tetragonal γ-LiAlO2: theory against experiment

Density
- calculated, PBE: 2.55 g/cm³
- calculated, r2SCAN: 2.63 g/cm³
- calculated, r2SCAN+rVV10: 2.65 g/cm³
- calculated, HSE06: 2.63 g/cm³
- calculated, PBEsol: 2.611 g/cm³
- lab: 2.55 g/cm³ (γ)

Lattice thermal conductivity at 300 K
- calculated, PBEsol: 16.68 W/(m K)
- calculated, r2SCAN: 18.98 W/(m K)
- calculated, Boltzmann equation in r2SCAN: 18.66 W/(m K)
- calculated, PET-MAD-S 1.6 (machine-learned potential): 17.99 W/(m K)
- lab: 13.5 W/(m K) (thermal conductivity, 300 K, experimental value quoted from Ortiz et al.)

Lattice constant c
- calculated, r2SCAN0: 6.204 Å
- calculated, LDA: 6.168 Å
- calculated, revPBE: 6.355 Å
- calculated, optB88-vdW: 6.275 Å
- calculated, PBEsol: 6.264 Å
- calculated, RPBE: 6.364 Å
- calculated, HSE06: 6.233 Å
- calculated, r2SCAN: 6.244 Å
- calculated, rVV10: 6.288 Å
- calculated, PBE0: 6.234 Å
- calculated, PBE: 6.298 Å
- calculated, vdW-DF2: 6.314 Å
- calculated, HSE06+D3: 6.181 Å
- calculated, r2SCAN+D3: 6.219 Å
- lab: 6.268 Å
- lab: 6.309 Å (γ-NaAlO2 type)
- lab: 6.268 Å (γ, tetragonal)
- lab: 6.267 Å (γ)

Lattice constant a
- calculated, PBE: 5.221 Å
- calculated, rev-vdW-DF2: 5.192 Å
- calculated, LDA: 5.102 Å
- calculated, r2SCAN: 5.16 Å
- calculated, r2SCAN+D3: 5.134 Å
- calculated, HSE06+D3: 5.101 Å
- calculated, HSE06: 5.169 Å
- calculated, PBEsol: 5.173 Å
- calculated, BLYP: 5.259 Å
- calculated, r2SCAN0: 5.131 Å
- calculated, PBE0: 5.168 Å
- calculated, vdW-DF-cx: 5.189 Å
- calculated, r2SCANh: 5.147 Å
- calculated, RPBE: 5.283 Å
- lab: 5.169 Å (γ)
- lab: 5.181 Å (γ-NaAlO2 type)

Formation energy
- calculated, B3LYP: -3.106 eV/atom
- calculated, vdW-DF2: -3.137 eV/atom
- calculated, SCAN: -3.002 eV/atom
- calculated, r2SCAN: -2.957 eV/atom
- calculated, optB86b-vdW: -2.881 eV/atom
- calculated, MS2: -2.814 eV/atom
- calculated, the RPA on formation and cohesion (on r2SCAN's orbitals): -3.03 eV/atom
- calculated, HSE06: -2.837 eV/atom
- calculated, PBEsol: -2.755 eV/atom
- calculated, PBE: -2.722 eV/atom
- calculated, rev-vdW-DF2: -2.885 eV/atom
- calculated, PBE0: -2.851 eV/atom
- calculated, BLYP: -2.976 eV/atom
- calculated, LDA: -3.015 eV/atom
- lab: -1190 kJ/mol, or -3.08 eV/atom (formation enthalpy, 298 K, Kubaschewski's thermochemical tables)
- lab: -1188.7 kJ/mol, or -3.0799 eV/atom (formation enthalpy, γ, 298.15 K, solution calorimetry)
- lab: -1188 kJ/mol, or -3.079 eV/atom (formation enthalpy, 298.15 K, isoperibol solution calorimetry)

Volume
- calculated, HSE06: 10.41 Å³/atom
- calculated, SevenNet-l3i5 (machine-learned potential): 10.81 Å³/atom
- calculated, SCAN: 10.34 Å³/atom
- calculated, vdW-DF3-opt2: 10.51 Å³/atom
- calculated, PBE0: 10.4 Å³/atom
- calculated, AM05: 10.58 Å³/atom
- calculated, r2SCAN: 10.39 Å³/atom
- calculated, PBE: 10.74 Å³/atom
- calculated, HSEsol: 10.21 Å³/atom
- calculated, MACE-MPA-0 (machine-learned potential): 10.93 Å³/atom
- calculated, LDA: 10.04 Å³/atom
- calculated, revPBE: 11.03 Å³/atom
- calculated, PBEsol: 10.48 Å³/atom
- calculated, PET-OMat-S (machine-learned potential): 10.73 Å³/atom
- lab: 10.52 Å³/atom (diffraction)
- lab: 10.43 Å³/atom (345 K, diffraction)